Task: estimate the DFT (PBEsol) result for Cs2RuF6 [P-3m1, #164].
Answer: volume 18.4 Å³/atom

Q: What does r2SCAN meta-GGA give for AuAgSn4 [P4/mmm, #123]?
A: The volume is 25.4 Å³/atom.

Q: What does HSE06 hybrid DFT give for Ba3SiS4O [R3m]?
A: The volume is 28.0 Å³/atom.

Q: What does DFT (PBEsol) give for Ga2Al2NP3 [P3m1] (-1.5% uniaxial strain along [0001])?
A: The volume is 17.5 Å³/atom.

Task: estimate the PET-OMat-S (machine-learned potential) result for Ga5Al2As3Sb4 [R3m, #160].
Answer: volume 27.3 Å³/atom

Q: What does r2SCAN meta-GGA give for K2MnGeF6 [R-3] (+2% biaxial strain in the (0001) plane)?
A: The volume is 15.7 Å³/atom.

Q: What does DFT (PBEsol) give for RuGa2 [Fddd]?
A: The volume is 13.9 Å³/atom.

Task: estimate the HSE06+D3(BJ) result for SnZnS2 [P3m1, #156].
Answer: volume 22.8 Å³/atom

Task: estimate the r²SCAN+D4 result for CsCuZnSe2 [Cmme, #67].
Answer: volume 27.1 Å³/atom

Q: What does mBEEF give for TaSiAs [P3_112, #151]?
A: The volume is 15.0 Å³/atom.
Measurements on TaSiAs (P4/nmm) find a volume of 16.03 Å³/atom (diffraction).

Task: estimate the Tersoff (force field) result for zinc monoxide (ZnO) [R3m, #160] (biaxially strained by -1% in the (10-10) plane).
Answer: volume 11.7 Å³/atom
Experimentally, unstrained ZnO (P63mc) has a volume of 11.80 Å³/atom (diffraction).

Q: What does DFT (PBEsol) give for Pd3In4 [C2/m, #12]?
A: The volume is 20.2 Å³/atom.

Task: estimate the SOGGA result for ZnIn2SnSb4 [Pmm2, #25].
Answer: volume 32.5 Å³/atom

Q: What does r²SCAN+rVV10 give for Sc2SnGeSb2Te8 [Pm, #6]?
A: The volume is 30.7 Å³/atom.

Task: estimate the HSE06+D3 result for AsSeBr [P63mc].
Answer: volume 25.9 Å³/atom

Q: What does DFT (PBEsol) give for ordered Ge0.125Si0.875 [P-4m2, #115]?
A: The volume is 20.4 Å³/atom.